Crystal & Space group & System & experimental value & Method & Remark & Result \\
\hline
ZnSeO4 & I41/a & +1.5% uniaxial strain along [100] & - & r2SCAN+D3(BJ) & - & calculated smallest direct gap 2.965 eV \\
TiSn$_2$NbSe$_8$ & P3m1, #156 & (0001)-plane biaxial strain: -3%, cell clamped out of plane & - & HSE06+D3(BJ) & - & calculated band gap 0.00 eV \\
BaCdZnBi$_2$ & Cmc2$_1$, #36 & - & - & MACE-MPA-0 (machine-learned potential) & - & formation energy -0.35 eV per atom \\
MgCl2 & - & sheet, +0.5% biaxial strain in its plane & - & HSE06 & - & mean electron effective mass 0.40 electron masses \\
CrFCl$_2$ & Immm, #71 & (001) in-plane biaxial strain of +2% & - & r2SCAN+rVV10 & - & longest distance from Cr to its first shell of neighbours 1.955 Å; strain normal to the (001) plane -1.947 % \\
COSe & R3m, #160 & under 2 GPa & - & PET-OMAD-S+D3(BJ) (machine-learned potential) & - & volume 18.0 Å³ per atom \\
ScBi$_3$Sb$_2$Se$_9$ & P3m1, #156 & - & - & MACE-MPA-0+D3(BJ) (machine-learned potential) & - & shear modulus (Hill average) 17.16 GPa; Young's modulus (Hill average) 44.74 GPa; elastic constant C11 72.43 GPa; elastic constant C12 27.84 GPa; elastic constant C13 25.29 GPa; elastic constant C33 47.89 GPa \\
W$_4$C$_3$ & R$\bar{3}$m, #166 & - & - & OFR2 & - & formation energy 0.15 eV per atom \\
Sr$_2$TaO$_4$ & I4/mmm, #139 & - & - & PBEsol & - & volume 14.4 Å³ per atom \\
Ni$_3$S$_4$ & C2/m, #12 & - & - & r2SCAN & - & mean distance from the S site to its first shell of neighbours 2.320 Å \\
Hf$_2$Mn & I4/mmm, #139 & - & - & HSE06 & without LO-TO splitting & highest zone-center phonon frequency 225 cm⁻¹ \\
SrHOI & P6$_3$mc, #186 & - & - & r2SCAN & - & volume 22.8 Å³ per atom \\
Dy$_2$Pd$_3$ZnSi$_4$ & P$\bar{4}$m2, #115 & - & - & HISS & - & density of states within about 0.2 eV of the Fermi level 0.231 states/eV per atom; spin polarisation near the Fermi level -1.55 %; largest spin moment on one atom 5.048 μB \\
Be$_3$Zn$_3$Se$_4$Te$_2$ & P3m1, #156 & - & - & M06 & - & calculated smallest direct gap 2.712 eV \\
Mn5Co6Ge & Immm & - & - & r2SCAN & without LO-TO splitting & highest zone-center phonon frequency 313 cm⁻¹ \\
ZrMo$_2$Se$_2$Te$_4$ & P3m1, #156 & - & - & LDA & doubtful: it includes the strain energy of another functional's geometry & formation energy -0.54 eV per atom \\
C$_{26}$H$_{16}$Te$_2$ & P2$_1$/c, #14 & - & - & r2SCAN+D3(BJ)+SOC & - & calculated band gap 2.15 eV \\
ThSeF$_2$ & Pmmn, #59 & lattice parameters set to ThSF$_2$ values & - & SevenNet-l3i5 (machine-learned potential) & - & bulk modulus 141 GPa \\
Mn$_2$Fe$_2$Ni$_3$ & Imm2, #44 & - & - & MACE-MPA-0 (machine-learned potential) & - & shear modulus (Hill average) 87.38 GPa; Young's modulus (Hill average) 216.2 GPa; Poisson's ratio (Hill average) 0.237; longitudinal speed of sound in a polycrystal 5.500 km/s; transverse speed of sound in a polycrystal 3.227 km/s; elastic Debye temperature 475.4 K \\
Co3Al2 & P4/mmm & +1% biaxial strain in the (001) plane & - & MEAM (force field) & - & energy relative to the unstrained cell 1.854 meV/atom; mean in-plane stress, positive in tension 2.504 GPa \\
Mn2Co3GaS8 & R-3m & - & - & r2SCAN & not the ground state & volume 16.8 Å³ per atom \\
Ba$_2$CoAuN$_2$ & Pmmm, #47 & - & - & PET-OMat-S (machine-learned potential) & - & elastic Debye temperature 252.8 K \\
TaMo$_2$N$_3$ & R32, #155 & - & - & PBEsol & - & volume 10.2 Å³ per atom \\
C$_2$H$_6$Zn & P2$_1$/c, #14 & under 3 GPa & - & r2SCAN+D4 & - & calculated smallest direct gap 4.870 eV \\
XeC$_2$O$_4$F$_2$ & C2/m, #12 & under 1.5 GPa & - & HSE06+D3(BJ) & - & lowest optical phonon at the zone centre (negative if imaginary) 63.97 cm⁻¹ \\
CBr$_2$OS & P2$_1$/c, #14 & lattice parameters set to CCl$_2$OS values & - & rVV10 & - & bulk modulus 26 GPa \\
La2YIn3S6 & C2/m & +2.25% biaxial strain in the (010) plane, other dimensions held & - & HSE12 & - & calculated smallest direct gap 2.573 eV \\
Ge$_3$Sn$_2$S$_3$Se$_7$ & P3m1, #156 & - & - & r2SCAN+rVV10 & - & density 5.247 g/cm³; mean distance to the nearest neighbour 2.575 Å; lattice constant a 3.641 Å; lattice constant c 30.45 Å; mean distance from the Ge site to its 6 nearest neighbours 2.528 Å \\
FeRh$_2$Ga$_3$ & P4/mmm, #123 & - & - & PBEsol & - & volume 12.8 Å³ per atom \\
UIn$_3$ & Pm$\bar{3}$m, #221 & - & volume 24.35 Å³/atom (diffraction) & r2SCAN & not the ground state & volume 25.1 Å³ per atom \\
chalcopyrite CuAlS$_2$ & I$\bar{4}$2d, #122 & - & volume 18.38 Å³/atom (diffraction) & PBEsol & - & volume 18.2 Å³ per atom \\
Mg2RuCu & P4/mmm & +3% biaxial strain in the (110) plane & - & HSE06 & - & density of states within about 0.2 eV of the Fermi level 0.318 states/eV per atom; mean Fermi velocity 5.777 10⁵ m/s; energy relative to the unstrained cell 14.64 meV/atom; mean in-plane stress, positive in tension 5.122 GPa \\